DFT results

formula; space group; method; bulk modulus [GPa]; measured
Ru2NbTi; P4/mmm, no. 123; MACE-MPA-0 (machine-learned potential); 205; -
2H-gallium monoarsenide; -; PBEsol; 71; GaAs (F-43m): bulk modulus = 75.5 GPa
cubic calcium titanium trioxide; -; rigid-ion Morse (force field); 178; CaTiO3 (Pnma): bulk modulus = 180.6 GPa (X-ray diffraction in a diamond-anvil cell)
SnBaSO6; F-43m, no. 216; PBE; 118; -
In7Sb5As2; R3m; PET-OMAD-S (machine-learned potential); 43; -
CeLaB8C4; I4/mmm, no. 139; PET-OMat-S (machine-learned potential); 220; -
GaTaC2; P3m1; PET-OMAD-S (machine-learned potential); 160; -
HfSnO4; Cmmm, no. 65; PET-OMat-S (machine-learned potential); 189; -